Simulation summary

CaNiO2 (space group Fd-3m) by r²SCAN+U -> calculated bandgap 3.74 eV
monoclinic antimony trioxide (space group C2/m), NM calculation by r²SCAN+rVV10 -> average volume per atom 20.0 A^3/atom [experiment: Sb2O3 (Fd-3m): volume 17.10 Å³/atom (diffraction)]